Simulation summary

crystal  space group  system  functional  remark  result  measured
BeIr5Mg2B2  P4/mbm  -  DFT-r2SCAN  -  lattice constant a 9.208 Å; lattice constant c 2.880 Å  -
Co2YSi2  I4/mmm  -  DFT-PBEsol  -  lattice constant a 3.8328 Å; lattice constant c 9.6722 Å  a = 3.888, c = 9.734 Å (powder, X-ray diffraction)
polar orthorhombic (Pca21) ZrO2 with La on 6.25% of the cation sites, compensating vacancies on 1.56% of the O sites and uncompensated vacancies on 3.12% of the O sites  -  stress-free, one quasi-random Zr30La2O61 cell  DFT (LDA)  not checked against measurements  a 5.224 Å; unit-cell parameter b 5.042 Å; c 5.063 Å  -
rutile TiO2  -  (100) film strained 25% of the way to the lattice of MoO2, space group Pnnm, the ideal rutile cell's axes  DFT (LDA)  not checked against measurements  lattice constant a 4.539 Å; b lattice parameter 4.617 Å; lattice constant c 2.879 Å; formula unit volume V_fu 30.16 Å3  -